r2SCAN run on CsCl-type IrAl finished: E_form = -1.03 eV/atom; vs experiment: formation enthalpy -185.5 kJ/mol (powder, direct synthesis calorimetry)
BLYP run on EuBiW2O9 (Pnma) finished: E_form = -2.33 eV/atom
rev-vdW-DF2 run on LuNi (#62) finished: E_form = -0.52 eV/atom; vs experiment: formation enthalpy -95 kJ/mol (give or take 0.023, by high-temperature direct synthesis calorimetry)
rVV10 run on BiCdO2Cl (#11) finished: E_form = -1.36 eV/atom